GGA-PBEsol run on NbTi3N4 (space group P4/mmm), (110) face, film 6.5 angstroms in thickness finished: density of states within about 0.2 eV of the Fermi level = 0.429 states/eV per atom
MACE-MPA-0 (machine-learned potential) run on VGaC2 (space group R3m) finished: formation energy = 0.29 eV per atom
GGA-PBEsol run on AlGaAu (space group P4mm), (110) face, film 8.6 angstroms in thickness finished: mean distance to the nearest neighbour = 2.602 Å, distance between the film's outermost nuclei = 6.807 Å, shortest distance between two atoms = 2.540 Å
PET-OMat-S+D3(BJ) (machine-learned potential) run on SnGeS2Se2 (space group Pm) (remark: without LO-TO splitting) finished: highest zone-center phonon frequency = 325 cm⁻¹
GGA-PBE run on CrTaC2 (space group P-6m2) finished: density of states within about 0.2 eV of the Fermi level = 0.678 states/eV per atom, mean Fermi velocity = 3.485 10⁵ m/s
GGA-PBEsol run on Au2CuSn3 (space group P-3m1), (10-10) surface, 3.7 Å film finished: mean distance to the nearest neighbour = 2.648 Å, distance between the film's outermost nuclei = 2.266 Å, shortest distance between two atoms = 2.583 Å
HSE06@PBE run on Na2PS3 (space group C2/m), (110) face, film 16.7 angstroms in thickness finished: theoretical smallest direct gap = 4.241 eV
GGA-PBE run on NbTaC2 (space group R-3m) finished: formation energy = -0.64 eV per atom
optB88-vdW run on InAuSb (space group Amm2) (remark: doubtful: it includes the strain energy of another functional's geometry) finished: formation energy = 0.01 eV per atom
MACE-MPA-0+D3(BJ) (machine-learned potential) run on TiHfS4 (space group P2/m), isolated sheet, thickness 1 layer finished: cleavage energy = 0.41 J/m²
HSE run on Al2CaSi2, slab cut parallel to the (11-20) plane, t ≈ 8 Å, outermost Ca atoms replaced with Sr finished: theoretical smallest direct gap = 1.062 eV
CHGNet 0.3.0 (machine-learned potential) run on TiCoSi (space group P-62m), (10-10) surface, 15.5 Å film finished: surface energy = 1.75 J/m²
RPBE run on FeGe2TaO6 (space group Fm-3m) finished: theoretical band gap = 0.00 eV
HSE06@PBE run on CuPt-ordered AlGaAs2 (space group R3m), (11-20) face, film 16.0 angstroms in thickness finished: theoretical smallest direct gap = 1.836 eV
GGA-PBEsol run on LaAgZnAs2 (space group P3m1), (11-20) surface, 6.4 Å film finished: mean distance to the nearest neighbour = 2.589 Å, distance between the film's outermost nuclei = 4.718 Å, shortest distance between two atoms = 2.459 Å
PBE+D3(BJ) run on AlGa4As5 (space group Cm) finished: theoretical widest gap near the Fermi level = 0.402 eV, theoretical gap between filled and empty levels = 0.402 eV [measured: Al0.2Ga0.8As (alloy, F-43m): band gap = 1.7 eV (film, host layers of quantum well solar cell)]
SevenNet-l3i5 (machine-learned potential) run on M'-type yttrium tantalate, neutral Y-site vacancy (V_{Y}), 24-atom host supercell, chemical potentials taken from the elemental phases finished: formation energy = 12.95 eV
optB88-vdW run on LiPdGa2 (space group Fm-3m), (110) surface, 8.8 Å film (remark: doubtful: it includes the strain energy of another functional's geometry) finished: surface energy = 0.79 J/m²
rev-vdW-DF2 run on zincblende gallium nitride (space group F-43m) finished: theoretical band gap = 1.43 eV [measured: band gap = 3.3 eV (cubic)]
GGA-PBE run on Cs2CoNiCl6 (space group P-3m1) finished: largest spin moment on one atom = 2.499 μB
r²SCAN run on BiCdS2Br (space group C2/m), (110) face, film 7.8 angstroms in thickness finished: ionization potential = 6.48 eV
GGA-PBE run on KNaSe (space group Pnma) finished: lattice constant a = 8.148 Å, lattice constant b = 4.833 Å, lattice constant c = 8.797 Å, density = 2.705 g/cm³, mean distance to the nearest neighbour = 3.086 Å, shortest distance between two atoms = 2.959 Å [measured: a = 8.063, b = 4.817, c = 8.651 Å (diffraction, on the paper's own axes)]
r²SCAN run on GaIn5As2P4 (space group P1) finished: density = 4.957 g/cm³, mean distance to the nearest neighbour = 2.495 Å, lattice constant a = 7.210 Å, lattice constant b = 7.221 Å, lattice constant c = 7.224 Å, mean distance from Ga to its 4 nearest neighbours = 2.417 Å
vdW-DF-C09 run on Co4Ru (space group C2/m), (001) face, film 5.3 angstroms in thickness finished: density of states within about 0.2 eV of the Fermi level = 1.582 states/eV per atom, spin polarisation near the Fermi level = -24.39 %, largest spin moment on one atom = 1.458 μB
LDA run on romarchite (tin monoxide), Sb replacing Sn (Sb_{Sn}), doped with 6.25% antimony finished: density of states within about 0.4 eV of the Fermi level = 0.066 states/eV per atom
HSE run on AgScP2S6 (space group P-31c) finished: theoretical smallest direct gap = 2.936 eV
PBE+D3 run on Zn3CdS4, slab cut parallel to the (11-20) plane, ~8 Å thick, indexed on the ordered crystal's axes, outermost S replaced by Te finished: ionization potential = 5.87 eV
HSE06@PBE run on Cd3SSeTe (space group P3m1), neutral Te-on-Se antisite (Te_{Se}) (site 2 of 2), supercell size: 36 atoms finished: theoretical widest gap near the Fermi level = 0.781 eV, theoretical gap between filled and empty levels = 0.781 eV
GGA-PBE run on wurtzite magnesium telluride finished: theoretical band gap = 2.37 eV [measured: band gap = 3.49 eV (β, wurtzite, direct)]
HSE run on TaCuS3 (space group Pnma), (001) face, film 17.5 angstroms in thickness finished: electron affinity = 4.95 eV
GGA-PBEsol run on GaIn4P2As3 (space group R3m), (11-20) face, film 6.3 angstroms in thickness finished: surface energy = 0.60 J/m²
rev-vdW-DF2 run on TaZrCN (space group P3m1), (11-20) face, film 9.4 angstroms in thickness finished: density of states within about 0.2 eV of the Fermi level = 0.434 states/eV per atom